TiRh in Cmcm | HSEsol | calculated E_g: 0.00 eV [lab value: TiRh (phase not stated): band gap = 0 eV (a metal, no gap)]
Cs₂InGaSe₄ in C2 | optB88-vdW | mean atomic volume: 35.5 A^3/atom
Rb2NaLiSe2 in P-4m2 | SevenNet-l3i5 (machine-learned potential) | Voigt–Reuss–Hill shear modulus: 11.14 GPa | Hill Young's modulus E_H: 28.17 GPa | elastic constant C11: 39.30 GPa | elastic constant C12: 8.65 GPa | elastic constant C13: 13.79 GPa | elastic constant C33: 28.88 GPa
V₆C₃N in R3 | DFT-PBEsol | N(E) within ~0.2 eV of E_F: 0.663 states/eV per atom | Voigt–Reuss–Hill shear modulus: 134.7 GPa | Hill Young's modulus E_H: 349.0 GPa | elastic constant C11: 457.1 GPa | elastic constant C12: 196.5 GPa | elastic constant C13: 200.5 GPa
PtNi3O6 in R3 | LDA+U | CBM effective mass: 2.32 m_e
Ba5Bi2OSe in P4/mmm, on the lattice of Ba5Bi2OTe | SCAN0 | calculated E_g: 1.84 eV
Cd₃Hg₂Se₃Te₂ in Cm | PET-OMat-S (machine-learned potential) | mean atomic volume: 32.7 A^3/atom
ScTiZn₄Al₂ in P4/mmm | DFT-PBEsol (remark: without LO-TO splitting) | highest Γ-point phonon frequency: 291 cm⁻¹
MgAgAl₄ in C2/m | vdW-DF | N(E) within ~0.2 eV of E_F: 0.377 states/eV per atom
zinc-blende InP in F-43m | DFT-PBEsol | polycrystalline longitudinal sound velocity: 4.768 km/s | polycrystalline transverse sound velocity: 2.587 km/s | θ_D from the mean sound velocity: 292.3 K [lab value: longitudinal speed of sound = 5.13 km/s (zincblende, 300 K), transverse speed of sound = 3.103 km/s (zincblende, 300 K, one of two shear modes), Debye temperature = 321 K]
Ge4S6SeTe in R3m | PET-OMat-S (machine-learned potential) | elastic constant C44: 20.11 GPa | Poisson's ratio (Voigt–Reuss–Hill average): 0.288 | polycrystalline longitudinal sound velocity: 4.210 km/s | polycrystalline transverse sound velocity: 2.297 km/s | θ_D from the mean sound velocity: 273.8 K
NiSnF₆ in R3̄, at 5 GPa | hybrid DFT (HSE06) | ΔV/V_0: -14.43 %
Ti2V2Au in I4/mmm | GAM | formation energy per atom: -0.08 eV per atom
Ta₂V₃Nb in R3̄m | DFT (r2SCAN) | phonon resistivity ρ_ph perpendicular to c at T = 300 K: 85.88 μΩ cm | ρ_ph(300 K) along c: 60.16 μΩ cm | electron-phonon mass enhancement parameter λ: 0.700 | 300 K electron mean free path: 1.813 nm
Ca2HfZrN4 in P2/m | DFT-PBEsol | mean atomic volume: 12.9 A^3/atom
SrAlB₂O₆ in R3̄ | DFT-PBEsol | mean atomic volume: 10.8 A^3/atom
ordered GeS₀.₅Se₁.₅ in C2 | DFT-PBEsol | static ε_r: 11.1
HfGeSe in P4/nmm | DFT (LDA) | mean atomic volume: 17.9 A^3/atom [lab value: volume = 18.61 Å³/atom (diffraction)]
YTaN₂O in Pmc2₁ | DFT-PBEsol | mean atomic volume: 12.4 A^3/atom
PtAg in R3̄m, at the lattice parameters of PtPd | hybrid DFT (HSE06) (remark: without LO-TO splitting) | highest Γ-point phonon frequency: 228 cm⁻¹
MgCd2HgTe4 in P2/m | DFT-PBEsol | formation energy per atom: -0.33 eV per atom
MgSnBr₆ in R3̄, +1.5% biaxial strain parallel to (0001) | r²SCAN+D3(BJ) | E_strain: 1.716 meV/atom | average in-plane stress (σ_xx + σ_yy)/2 (tensile > 0): 0.625 GPa
ThNBr in P4/nmm, -0.5% biaxial strain in the (001) plane | r²SCAN+D3(BJ) | mean atomic volume: 21.3 A^3/atom
Ba2CdB2O6 in C2/m, +3% uniaxial strain along [010], other dimensions held | GW (G₀W₀@HSE06) | calculated smallest valence-to-conduction band gap at the same k-point: 5.793 eV
NbTaAl in Imma | PET-OMat-S (machine-learned potential) | mean atomic volume: 17.8 A^3/atom
ordered Ga₀.₂₅Al₀.₇₅N in P3m1, at 15 GPa | HSEsol | calculated E_g: 5.20 eV [lab value: Ga0.25Al0.75N (alloy, P63mc): band gap = 5.2 eV (film, doped, 295 K, photoluminescence)]
Sn₂Ge₂STe₂Se in Pm | DFT (LDA) | calculated E_g: 0.28 eV
magnesium metavanadate (MgV₂O₆) in C2/m, uniaxial [100] strain of -1.2% | DFT (r2SCAN) (remark: doubtful: a label or description may not fit the structure that was computed) | mean atomic volume: 12.8 A^3/atom [lab value: unstrained MgV2O6 (C2/m): volume = 11.28 Å³/atom (diffraction)]
Mg2AgGaSe4 in I-42m, +1.12% shear strain between [100] and [001] | DFT-PBEsol (remark: without LO-TO splitting) | highest Γ-point phonon frequency: 281 cm⁻¹
NbAgAu3 in Cm | optB88-vdW (remark: doubtful: it includes the strain energy of another functional's geometry) | mixing enthalpy with respect to I4/m NbAu₄ and I4/m NbAg₄: -38.89 meV/atom
NaInSnF₆ in P312, +0.5% biaxial strain parallel to (0001) | DFT (r2SCAN) | minimum optical phonon frequency ω_min at the Γ point (imaginary modes negative): 47.70 cm⁻¹
Hf3SSe5 in P31m | HSE06+D3 | maximum zone-centre vibrational frequency of the computational cell: 297.1 cm⁻¹